Simulation summary

r2SCAN gives V7Pd [Im-3m] a length of lattice vector a of 5.976 angstrom, a ρ of 7.205 g/cm³, an average nearest-neighbor distance ⟨d$_{NN}$⟩ of 2.588 angstrom and an average nearest-neighbor distance around Pd (CN = 8) of 2.588 angstrom.
AK13 gives Cu4 Ge1 Se6 Si1 [Cm, monoclinic] (remark: doubtful) a hole eff. mass (directional harmonic avg.) of 0.927 mₑ.
HISS gives the In1 N3 Sc1 Y1 (010) surface [Pmmn, orthorhombic] (thickness t = 4.7 Å) a VBM depth below vacuum of 4.54 eV.
r2SCAN+D3(BJ) gives Cl6 Cu2 Sn1 [R3, rhombohedral] a m$_e$* of 0.51 mₑ.
r2SCAN gives the Ge2 Mo1 Si2 W1 (010) surface [Amm2, orthorhombic] (thickness t = 6.9 Å) a surface energy σ of 2.07 J/m^2.
r2SCAN predicts that zircon-type YVO$_4$ has a G$_{VRH}$ of 53.34 GPa, a Hill Young's modulus E$_H$ of 142.1 GPa, a single-crystal elastic constant C11 of 254.7 GPa, a single-crystal elastic constant C12 of 50.66 GPa, a single-crystal elastic constant C13 of 88.79 GPa and a single-crystal elastic constant C33 of 318.9 GPa. When YVO4 (I41/amd) is measured, the Young's modulus is 133 GPa, the C11 is 244.5 GPa (zircon, 300 K, ultrasonic), the C12 is 48.9 GPa, the C13 is 81.2 GPa and the C33 is 313.7 GPa (zircon, 300 K, ultrasonic).
HSE06 gives neutral V$_{H}$ in As1 F6 H2 Li1 O1 [Imma, orthorhombic] (supercell size: 44 atoms) a calculated E$_{gap}$ (HOMO-LUMO) of 4.243 eV and a net spin magnetic moment per cell of 1 μB.
HSE06 gives the Al1 H1 P1 Rb1 (11$\bar{2}$0) surface [P6$_3$mc, hexagonal] (thickness t = 5.9 Å) a vertical distance between the film's topmost and bottommost nuclei of 5.056 angstrom and a separation of the closest pair of atoms of 1.638 angstrom.
HSE06 predicts that Co2 Cu6 Ni5 Pt3 [P1, triclinic] has a calculated energy band gap of 0.00 eV.
r2SCAN+rVV10 predicts that the Cl1 Ni1 O3 Sr2 (100) surface [P4/nmm, tetragonal] (thickness t = 7.6 Å) has an electron affinity χ of 4.85 eV.
LDA gives a two-dimensional (2D) nanosheet of Hg4 O8 S1 Te1 [P2, monoclinic] (1L) a VBM depth below vacuum of 7.10 eV.
PBEsol+D3(BJ) predicts that neutral V$_{Te}$ (site 4 of 4) in Cd4 Se1 Te4 Zn1 [Cm, monoclinic] (supercell size: 30 atoms, reference: pure elements) (remark: doubtful: it includes the strain energy of another functional's geometry) has an E$_{form}$ of 2.84 eV.